Calculated properties

With r²SCAN+rVV10, we obtain for Ag3 Hg2 In3 Te8 [P-4, #81] a shear modulus of 13 GPa and an elastic modulus (E) of 37 GPa.
With r²SCAN+rVV10, we obtain for the (101) surface of KBiP2S6 [P21] a surface energy γ of 0.26 J/m^2.
Calculations on spinel CoGa2O4 with r²SCAN+U yield a bulk modulus K of 197 GPa.
Calculations on Ca3 O6 Te1 [R-3, #148] with HSE06 hybrid DFT yield a theoretical energy gap of 4.96 eV.
With r2SCAN meta-GGA, we obtain for Hg1 P1 [R-3m, #166] an E_form of 0.02 eV/atom.
With r²SCAN+rVV10, we obtain for C4 N4 S3 [P2_1/m, #11] an E_form of 0.29 eV/atom.
Calculations on scheelite-type YVO4 with r2SCAN meta-GGA yield a bulk modulus K of 155 GPa. In the lab, it shows a bulk modulus of 138 GPa (powder, high-pressure XRD).
With PBEsol+DMFT at 600 K with a fixed double counting, we obtain for MnGaB [Cmmm] a magnetic-ion character at the poorer band edge in DMFT, set to 0 if gapless or if a wide band determines the gap of 0.00 % and a mean long-time local moment on manganese in dynamical mean-field theory of 0.93 Bohr magnetons.
With r2SCAN meta-GGA, we obtain for the (110) face of Ca1 Fe6 Ga6 [Immm, #71] a surface energy γ of 1.56 J/m^2.
With r2SCAN meta-GGA, we obtain for Nd2Mn3Cu9As7 [P-6] (remark: 4f moments left out) a resultant moment per magnetic site with spin orientations relaxed of 0.00 Bohr magnetons and a net magnetization after relaxing the spin orientations of 0.00 T.
Calculations on HgCd4S5 [R3m] with r²SCAN+rVV10 yield a magnetic moment per atom of 0.00 μB per atom.
With r2SCAN meta-GGA, we obtain for Ge1 O8 Zr3 [I-42m, #121] a ρ of 5.97 g/cm^3, an E_hull (compound itself excluded from the hull) of 2 meV atom⁻¹ and an atomisation energy per atom of 6.91 eV/atom.